Calculated properties

When In0.5Ga0.5N (alloy, wurtzite, P63mc) is measured, the band gap is 1.75 eV (film, 295 K, optical absorption). According to GW (G0W0@PBE), ordered In0.5Ga0.5N (#156) (lattice parameters set to InAlN2 values) has a computed direct gap E_g,dir of 1.146 eV.

According to r2SCAN, AgNO3 (silver(I) nitrate) (#167) has a computed direct gap E_g,dir of 2.008 eV.

In the lab, ZnS (2H, P63mc) at ambient pressure shows a band gap of 3.91 eV (2 K, gap at Gamma). According to GW (G0W0@PBE), 2H-zinc sulphide (at 5 GPa) has a computed direct gap E_g,dir of 3.712 eV.

In experiments on BN (hexagonal (layered), P63/mmc), the smallest direct gap is 6.42 eV (film, 300 K, photocurrent excitation spectroscopy). At the GW (G0W0@PBEsol) level, c-boron nitride (at 16 GPa) shows a computed direct gap E_g,dir of 11.30 eV.

When BAs (F-43m) at ambient pressure is measured, the smallest direct gap is 4.12 eV (298 K, ellipsometry). According to GW (G0W0@PBEsol), c-boron arsenide (at 10 GPa) has a computed direct gap E_g,dir of 4.212 eV.

As measured, NaBr (Fm-3m) at ambient pressure has a band gap of 7.1 eV. According to PBEsol, B1 sodium bromide (at 2 GPa) has a computed direct gap E_g,dir of 4.314 eV.

When InP (F-43m) is measured, the band gap is 1.34 eV (298 K). According to LDA, zinc-blende InP (F-43m) has a computed direct gap E_g,dir of 0.587 eV.

Experiment gives unstrained GaAs (zincblende, F-43m) a band gap of 1.43 eV. According to GW (G0W0@PBE), zinc-blende gallium(III) arsenide (#216) ((001) plane strained biaxially by -3%, remaining dimensions unchanged) has a computed direct gap E_g,dir of 1.824 eV.